When PbO (P4/nmm) is measured, the smallest direct gap is 2.84 eV (300 K, optical absorption). With revTPSS, we obtain for beta-plumbous oxide (No. 57) a calculated E_g^dir of 2.272 eV.